Simulation summary

r2SCAN meta-GGA gives Ti3Ru3Ni2Al2 (Amm2, orthorhombic) an average volume per atom of 13.5 A^3/atom. HISS predicts that TaW3Mo4Ru4Pt4 (Immm, orthorhombic) has an average volume per atom of 14.7 A^3/atom. HSE06 hybrid DFT gives Ba3Sr2Nb4O15 (P3m1, trigonal) an average volume per atom of 13.9 A^3/atom. MACE-MPA-0 (machine-learned potential) predicts that NiGa3 (P4_2/mnm, tetragonal) has an average volume per atom of 16.4 A^3/atom. DFT-LDA predicts that Ba4SnPbBi5 (Pm) has an average volume per atom of 36.2 A^3/atom. SevenNet-l3i5 (machine-learned potential) gives Fe3Co2Ni3 (P4mm, tetragonal) an average volume per atom of 10.7 A^3/atom. PET-MAD-S 1.6 (machine-learned potential) predicts that ordered AgZnIn0.25Ga0.75 (P3m1, trigonal) has an average volume per atom of 16.9 A^3/atom. DFT (PBEsol) predicts that Lu2Ge2O7 (C2/m, monoclinic) has an average volume per atom of 13.6 A^3/atom. Measurements on Lu2Ge2O7 (P41212) find a volume of 12.43 Å³/atom (diffraction). r2SCAN meta-GGA gives VB (I4_1/amd, tetragonal) an average volume per atom of 9.0 A^3/atom. Experimentally, VB (Cmcm) has a volume of 9.16 Å³/atom (295 K, diffraction). DFT (PBEsol) predicts that SrPbGeSe4 (Ama2, orthorhombic) has an average volume per atom of 27.8 A^3/atom. DFT (PBEsol) predicts that AuAgPd2In (Cm) has an average volume per atom of 16.8 A^3/atom. rev-vdW-DF2 gives Ta2ZnBrCl5 (Cm, monoclinic) an average volume per atom of 21.2 A^3/atom.